First-principles data

crystal & symmetry & system & functional & mean atomic volume [Å^3/atom] & experiment \\
\hline
AuPdW$_4$Ta$_2$ & Pmma & - & r²SCAN & 16.4 & - \\
SnSrSe$_2$ & P4/nmm & - & optB86b-vdW & 28.9 & - \\
La$_2$BaO$_4$ & Fd$\bar{3}$m & - & HSE & 20.5 & - \\
ZnCu$_{16}$NiGe$_6$ & Pm & - & HSE & 12.8 & - \\
K12Ti11WS30 & P1 & - & r2SCANh & 24.2 & - \\
GaTe & R3m & - & r2SCAN+rVV10 & 30.4 & GaTe (C2/m): volume = 29.94 Å³/atom (diffraction) \\
Cs2CaI4 & I4/mmm & - & r²SCAN & 51.8 & - \\
TlSi$_{15}$As & P3m1 & - & r²SCAN & 21.5 & - \\
Bi$_3$LuO$_6$ & P$\bar{1}$ & - & r2SCAN+U & 17.1 & - \\
Th$_5$SrSb$_3$ & Pm & - & r2SCAN+rVV10 & 31.6 & - \\
Zr$_2$Sc$_2$GeSi$_2$Se & Pmmn & - & r²SCAN & 19.3 & - \\
CuZr$_2$Sb$_3$ & P2$_1$/m & non-spin-polarized & r²SCAN & 22.6 & CuZr2Sb3 (P-4m2): volume = 22.51 Å³/atom (diffraction) \\
Hf5NbC6 & P-3m1 & - & r²SCAN & 12.3 & - \\
SrBaNF & R3m & - & r2SCAN+rVV10 & 20.4 & - \\
La$_3$NTe$_3$ & I4$_1$32 & - & r²SCAN & 32.1 & - \\
NaCo7F16 & C2 & - & r2SCAN+U & 11.7 & - \\
NiHg$_2$F$_6$ & P$\bar{3}$ & - & r2SCAN+U+rVV10 & 11.8 & - \\
TiCoGa5 & P4/mbm & - & r²SCAN & 15.3 & - \\
delafossite InAgO$_2$ & R$\bar{3}$m & - & r²SCAN & 14.8 & volume = 14.63 Å³/atom (diffraction) \\
Sn$_2$Hf$_2$N & P$\bar{3}$m1 & - & r²SCAN & 20.2 & - \\
V$_2$BaTl$_4$O$_8$ & R$\bar{3}$m & - & r²SCAN & 18.9 & - \\
W$_4$Ta$_8$AsS$_{23}$ & Cm & - & r²SCAN & 19.9 & - \\
BeRhMg$_2$B$_5$ & Pbam & - & r²SCAN & 9.8 & - \\
InHgYS$_4$ & Imma & - & r²SCAN & 24.6 & - \\
ordered W$_{0.75}$Mo$_{0.25}$S$_2$ & P$\bar{6}$m2 & - & HSE06+D3 & 16.7 & - \\
GaInZn$_2$O$_5$ & P6$_3$/mmc & - & r²SCAN & 11.7 & - \\
Zn$_2$Hg$_5$CaS$_8$ & P$\bar{4}$2m & - & r²SCAN & 24.7 & - \\
Hf$_{12}$Ba$_5$N$_{18}$ & P$\bar{3}$1m & - & r²SCAN & 14.5 & - \\
PbIn$_2$TlHf$_8$B$_6$N$_2$ & P3m1 & - & r²SCAN & 14.8 & - \\
HfCdCsPSe$_2$ & Cmcm & - & r2SCAN+rVV10 & 27.6 & - \\
HfSnSe3 & Pnma & - & r2SCAN+rVV10 & 26.9 & - \\
Pd$_3$Th & Pm$\bar{3}$m & - & r²SCAN & 18.5 & - \\